Task: estimate the DFT-PBE result for Sr2TaSnO6 (P4/mmm) (at 2.5 GPa) (remark: doubtful: the k-mesh, or the interpolation on it, may be too coarse).
Answer: volume change -2.978 %

Task: estimate the MACE-MPA-0 (machine-learned potential) result for 4H-ZnS (P63mc) (started as P63mc (form 2)).
Answer: bulk modulus K 70 GPa
Experiment gives ZnS (cubic, F-43m) a bulk modulus of 78 GPa (polycrystal, 293 K).

Q: What does DFT-PBEsol give for MnCd$_3$O$_4$ (Pm$\bar{3}$m) (-1.5% uniaxial strain along [001])?
A: The net magnetic moment μ is 0.00 Bohr magnetons per atom.

Task: estimate the PET-MAD-S 1.6 (machine-learned potential) result for Sn2GeSi (P-4m2).
Answer: C44 32.07 GPa, Poisson's ratio (Hill) 0.305, Vickers hardness H$_V$ from an empirical formula 3.665 GPa, v$_L$ (polycrystal) 4.165 km s⁻¹, S-wave velocity of the polycrystalline material 2.207 km s⁻¹ and θ$_D$ from elastic constants 241.3 K

Q: What does rigid-ion Morse (force field) give for NiTiO3 (R3c)?
A: The volume per atom is 10.2 Å^3/atom.
When NiTiO3 (R-3) is measured, the volume is 10.08 Å³/atom (diffraction).

Task: estimate the DFT (LDA) result for silver indium diselenide (R3m).
Answer: E$_f$ -0.26 eV/atom
In the lab, AgInSe2 (I-42d) shows a formation enthalpy of -0.6265 eV/atom.

Q: What does PBE+U give for LaLuCr2O6 (Pmc21)?
A: The largest atomic spin magnetic moment is 2.880 μ_B.

Task: estimate the DFT-PBEsol result for Ni$_6$FeMn (P4/mmm) (remark: without LO-TO splitting).
Answer: maximum zone-center phonon frequency (no LO-TO splitting) 294 cm⁻¹

Q: What does rev-vdW-DF2 give for W$_3$NbS$_7$Se (P3m1) (-0.8% uniaxial strain along [11-20])?
A: The volume per atom is 18.5 Å^3/atom.

Q: What does MS2 give for an isolated sheet of ordered BiBrCl$_{0.5}$I$_{1.5}$ (remark: doubtful: it includes the strain energy of another functional's geometry)?
A: The E$_f$ is -0.72 eV/atom.

Task: estimate the DFT-PBEsol result for NbCrSe$_4$ (P$\bar{6}$m2) (remark: doubtful).
Answer: DOS near E$_F$ (about ±0.2 eV) 0.509 states/eV per atom

Q: What does DFT (LDA) give for HfZrSe2Te2 (Pm) (-2.4% uniaxial strain along [001], other dimensions held)?
A: The theoretical band gap E$_g$ is 0.00 eV.

Task: estimate the PET-MAD-S 1.6+D3(BJ) (machine-learned potential) result for In$_2$GeSiO$_7$ (Cm).
Answer: volume per atom 12.3 Å^3/atom

Q: What does DFT-PBE give for Zr$_2$TiO$_6$ (Immm)?
A: The lowest Γ-point phonon frequency excluding acoustic modes (imaginary reported as negative) is -210.2 cm⁻¹.

Q: What does DFT-PBEsol give for GaBiO$_3$ (I4/mcm)?
A: The electron band mass is 0.24 m_0.

Task: estimate the DFT-PBE result for ordered CoGa$_{0.5}$Al$_{0.5}$ (P4/mmm).
Answer: DOS near E$_F$ (about ±0.2 eV) 0.532 states/eV per atom and average v$_F$ 2.538 10⁵ m/s

Q: What does MACE-MPA-0 (machine-learned potential) give for NbScSr$_2$O$_6$ (Pmm2)?
A: The E$_f$ is -3.19 eV/atom.

Task: estimate the DFT-PBEsol result for SbS$_2$F (P4$_2$/mmc).
Answer: E$_f$ -0.18 eV/atom

Q: What does GW (G0W0 from LDA) give for hexagonal diamond Si (P63/mmc) (+1% biaxial strain in the (10-10) plane, other dimensions held)?
A: The theoretical min. direct gap is 1.490 eV.
Experiment gives unstrained Si (phase not stated) a smallest direct gap of 3.4 eV (4 K).

Q: What does r2SCAN+rVV10 give for Ag$_4$SrAsSb (R3m) (-2.4% uniaxial strain along [0001], other dimensions held)?
A: The DOS near E$_F$ (about ±0.2 eV) is 0.125 states/eV per atom.

Task: estimate the AM05 result for Pt$_6$GeSi$_2$ (P31m) (+2.25% biaxial strain in the (0001) plane, other dimensions held).
Answer: DOS near E$_F$ (about ±0.2 eV) 0.180 states/eV per atom

Task: estimate the DFT-PBEsol result for ZrV (Pm$\bar{3}$m) (remark: not the ground state).
Answer: crystallographic density D$_x$ 6.646 g/cm^3, mean distance to the closest neighbouring atom 2.847 Å, a-axis lattice constant 3.287 Å and Zr-site bond length averaged over the 8 nearest neighbours 2.847 Å

Task: estimate the SCAN result for AlBi2ScO6 (R3) (+3% equibiaxial strain in (0001)).
Answer: E(ε) − E(0) 22.15 meV atom⁻¹ and mean biaxial stress (tension positive) 9.418 GPa

Q: What does SevenNet-0 (machine-learned potential) give for Fe$_4$ZrLaSi$_4$ (C2/m)?
A: The E$_f$ is -0.66 eV/atom.